First-principles data

With GFN1-xTB (tight binding), we obtain for Sn3Si2 (R3m) (+1.6% uniaxial strain along [11-20]) a V/N of 28.8 Å³/atom.
Calculations on C₁₀H₁₀Br₆IN₂P (C2/m) (at 1 GPa) with PET-MAD-S 1.6+D3(BJ) (machine-learned potential) yield a V/N of 14.9 Å³/atom.
With r²SCAN, we obtain for CrV₆Ge (Pm3̄) a V/N of 13.0 Å³/atom.
Measurements on unstrained C2H8FN4O4P (Cc) find a volume of 9.40 Å³/atom (120 K, diffraction). Calculations on C₂H₈FN₄O₄P (Cc) (-1.6% uniaxial strain along [001]) with r2SCAN+D3(BJ) yield a V/N of 9.0 Å³/atom.
As measured, unstrained ZrPbO3 (Amm2) has a volume of 14.36 Å³/atom (diffraction). With r²SCAN, we obtain for ZrPbO₃ (Amm2) (-1.5% uniaxial strain along [001]) a V/N of 14.6 Å³/atom.
With GGA-PBEsol, we obtain for ZnAu₅Sr (I4̄m2) (at 2.5 GPa) a V/N of 18.7 Å³/atom.
With N12, we obtain for MoCr₄Ti₂Ta (Pmmm) a V/N of 13.6 Å³/atom.
Calculations on HfTl₂MgTe₄ (I4̄2m) with GGA-PBEsol yield a V/N of 31.6 Å³/atom.
Calculations on Zn₂MgBa (R3m) (+1% uniaxial strain along [0001]) with r²SCAN yield a V/N of 27.7 Å³/atom.
In experiments on unstrained WO3 (P21/c), the volume is 13.24 Å³/atom (diffraction). Calculations on WO3 (P-421m) (-0.8% uniaxial strain along [001]) with r²SCAN yield a V/N of 14.0 Å³/atom.
Calculations on AgPtSr₂ (R3m) with GGA-PBEsol yield a V/N of 33.7 Å³/atom.
With GFN1-xTB (tight binding), we obtain for In5P4Sb (I-4m2) (+0.75% uniaxial strain along [001]) a V/N of 28.0 Å³/atom.
With DFT-LDA, we obtain for B3AlP4 (Amm2) a V/N of 13.4 Å³/atom.
Calculations on CoPd2NiSi4 (Pm) (-1% biaxial strain in the (001) plane) with r²SCAN yield a V/N of 13.1 Å³/atom.
With EAM (force field), we obtain for Au₂Ag₇ (I4/mmm) a V/N of 16.9 Å³/atom.
In the lab, unstrained VBiO4 (I41/amd) shows a volume of 14.63 Å³/atom (diffraction). Calculations on zircon-type VBiO₄ (-1.6% biaxial strain in the (100) plane) with r²SCAN yield a V/N of 14.1 Å³/atom.